First-principles data

With PET-MAD-S 1.6 (machine-learned potential), we obtain for trigonal C1 N1 Ta4 in P312 (+1.6% biaxial strain in the (11-20) plane) a V/N of 13.8 Å³ per atom.
Calculations on tetragonal O3 Sn1 Zn2 in I-4m2 with GGA-PBEsol yield a V/N of 13.9 Å³ per atom.
With GGA-PBEsol, we obtain for orthorhombic Cu1 Hf2 Ni1 in Amm2 (-1% biaxial strain in the (001) plane) a V/N of 15.9 Å³ per atom.
Calculations on tetragonal K1 La1 O4 Ru1 in I4mm (+4.5% biaxial strain in the (001) plane) with GGA-PBE yield a V/N of 14.8 Å³ per atom.
With SevenNet-0 (machine-learned potential), we obtain for cubic Co1 Rh2 in Fm-3m a V/N of 14.9 Å³ per atom.
With PBE+D3(BJ), we obtain for trigonal ordered HfS1.2Se0.8 in P3m1 (-2% biaxial strain in the (0001) plane) a V/N of 21.9 Å³ per atom.
Calculations on tetragonal ordered Mg0.4Cd0.2Hg0.4Te in I-4m2 (-1.5% biaxial strain in the (110) plane) with LDA yield a V/N of 32.7 Å³ per atom.
Calculations on orthorhombic Mg1 Ni2 P1 in Pnma (+1% uniaxial strain along [001]) with GGA-PBEsol yield a V/N of 12.5 Å³ per atom.
Calculations on monoclinic Ga5 In1 N6 in Cm with GGA-PBEsol yield a V/N of 12.0 Å³ per atom.
With SevenNet-0 (machine-learned potential), we obtain for trigonal ordered Ge0.5Si2Sn0.5C2 in P3m1 (+0.8% biaxial strain in the (11-20) plane) a V/N of 13.5 Å³ per atom.
With GGA-PBE, we obtain for trigonal Al2 Ga1 P3 in P3m1 a V/N of 20.9 Å³ per atom.
With EAM (force field), we obtain for tetragonal Cu4 Ni3 in I4/mmm (at 12 GPa) a V/N of 10.8 Å³ per atom.
With GGA-PBEsol, we obtain for trigonal ordered In0.5Al0.5YN2 in P3m1 (P3m1 order with 30% unlike pairs) a V/N of 15.4 Å³ per atom.
With SevenNet-l3i5 (machine-learned potential), we obtain for orthorhombic Hf2 O6 Ti1 in Immm a V/N of 10.4 Å³ per atom.
With PET-OMAD-S (machine-learned potential), we obtain for trigonal ordered In0.5Al0.5P0.5Sb0.5 in P3m1 (+2.25% biaxial strain in the (11-20) plane) a V/N of 27.9 Å³ per atom.
Calculations on tetragonal tungsten phosphide (WP) in I4_1md (+1% uniaxial strain along [100]) with GGA-PBEsol yield a V/N of 14.4 Å³ per atom. In experiments on unstrained WP (Pnma), the volume is 14.39 Å³/atom (diffraction).
Calculations on trigonal ordered In0.5Ga0.5P0.5Sb0.5 in P3m1 with LDA yield a V/N of 26.5 Å³ per atom.
With PET-OMat-S (machine-learned potential), we obtain for rhombohedral ordered InP0.2As0.8 in R3m a V/N of 29.0 Å³ per atom.
Calculations on trigonal Au1 Bi1 Se1 Te1 in P3m1 (at 2 GPa) with GGA-PBE yield a V/N of 31.0 Å³ per atom.
Calculations on monoclinic As1 In6 P5 in Cm with GGA-PBEsol yield a V/N of 25.8 Å³ per atom.
Calculations on KScHf2O6 in Amm2 with GGA-PBEsol yield a V/N of 13.7 Å³ per atom.
With PET-OMat-S (machine-learned potential), we obtain for macedonite (PTO) (-1.5% biaxial strain in the (110) plane) (remark: doubtful: it relaxed to a cell whose proportions differ from the given one's by over 8%) a V/N of 13.7 Å³ per atom. When unstrained PbTiO3 (P4mm) is measured, the volume is 12.62 Å³/atom (298 K, diffraction).
With RPBE, we obtain for orthorhombic Co3 Rh1 in Cmmm a V/N of 12.2 Å³ per atom.
Calculations on BaSrZr2S6 in P-6m2 (at 2 GPa) with PET-OMAD-S (machine-learned potential) yield a V/N of 22.9 Å³ per atom.
Calculations on tetragonal Cs1 Hg1 I6 Pd1 Rb1 in P4/nmm with GGA-PBE yield a V/N of 44.6 Å³ per atom.
Calculations on LiNaClBr in R3m (+3% biaxial strain in the (0001) plane) with GGA-PBE yield a V/N of 23.0 Å³ per atom.
With PET-OMAD-S (machine-learned potential), we obtain for rhombohedral ordered InP0.4As0.6 in R3m (+1.5% biaxial strain in the (11-20) plane) a V/N of 27.6 Å³ per atom.
With PET-OMat-S (machine-learned potential), we obtain for cubic Mo4GaSe8 a V/N of 20.9 Å³ per atom. Measurements on it find a volume of 20.20 Å³/atom (65 K, diffraction).
Calculations on hexagonal C1 In1 Sc1 Ti1 in P-6m2 with GGA-PBEsol yield a V/N of 16.2 Å³ per atom.
With GFN1-xTB (tight binding), we obtain for bcc elemental silver a V/N of 19.1 Å³ per atom. Experiment gives Ag (Fm-3m) a volume of 17.05 Å³/atom (293 K, diffraction).
With PET-OMAD-S (machine-learned potential), we obtain for orthorhombic ordered Ge0.5Si0.5O2 in Cmmm (-0.8% uniaxial strain along [100]) a V/N of 8.6 Å³ per atom.
With r2SCAN+rVV10, we obtain for 1T-TaS2 in P-3m1 (at 8 GPa) a V/N of 17.3 Å³ per atom. In the lab, TaS2 (Fmm2) at ambient pressure shows a volume of 35.06 Å³/atom (diffraction).